PBEsol run on Cr3Fe2Co2 [Cm] finished: theoretical density = 8.469 g/cm³, mean NN distance = 2.377 Å, unit-cell parameter a = 16.22 Å, length of lattice vector b = 3.918 Å, c lattice constant = 2.396 Å, β angle of the conventional unit cell = 96.92 deg
rVV10 run on C7H7ClO4 [P-1], biaxial ε∥ = +3%, (010) plane finished: strain energy = 1.056 meV/atom, average in-plane normal stress (+ tensile, − compressive) = 0.540 GPa
SOGGA run on W16AgAu [C2/m] finished: electronic density of states near the Fermi level (within about 0.4 eV) = 0.709 states/eV per atom
PBEsol run on Ti2Si2MoC5 [P3m1], P3m1 order with 0% unlike pairs finished: electronic density of states near the Fermi level (within about 0.4 eV) = 0.400 states/eV per atom, energy relative to the P3m1 ordering with 25% unlike pairs = 29.84 meV/atom
vdW-DF run on KAuCdS2 [P2/c], uniaxially strained by +1% along [100] finished: harmonic mean of the directional hole effective masses = 0.985 mₑ
r²SCAN+D3(BJ) run on C14H12O8S4 [P-1], +3.6% uniaxial strain along [100] (remark: doubtful: the result may have an error that comes from the set-up or the analysis) finished: electron effective mass = 3.69 mₑ
PBEsol+DMFT run on Sn2Cr3S8 [C2/m] finished: largest long-lived d-shell local moment in the paramagnetic state = 3.123 μB, max. instantaneous d moment = 3.365 μB
SevenNet-l3i5 (machine-learned potential) run on ScTiNi [Pnma] (remark: doubtful: it relaxed to a cell whose proportions differ from the given one's by over 8%) finished: incompressibility = 107 GPa
PBEsol run on LiCu3ZrTe4 [P-43m] finished: frequency of the lowest Γ-point optical mode (negative values denote imaginary frequencies) = 58.46 cm^-1, ε∞ (isotropic average) = 8.762, threshold energy for strong absorption (10 per micrometer) = 1.978 eV, reflectivity R(λ = 589 nm) = 40.11 %, RI at 589 nm = 4.288, k at 589 nm = 0.822
HSE06 run on HAlSeO5 [C2/c], at the lattice parameters of HAlSO5 finished: calculated electronic band gap = 5.60 eV
r²SCANh run on Mg2GeO4 [I-42d] finished: calculated electronic band gap = 4.88 eV; vs lab value: Mg2GeO4 (spinel, Fd-3m): optical gap = 5.1 eV (film, spectroscopic ellipsometry)
r²SCAN+D3(BJ) run on orthorhombic Bi2S3, biaxial ε∥ = +3%, (100) plane finished: cell volume per atom = 25.9 Å3/atom; vs lab value: unstrained Bi2S3 (Pnma): volume = 25.35 Å³/atom (diffraction)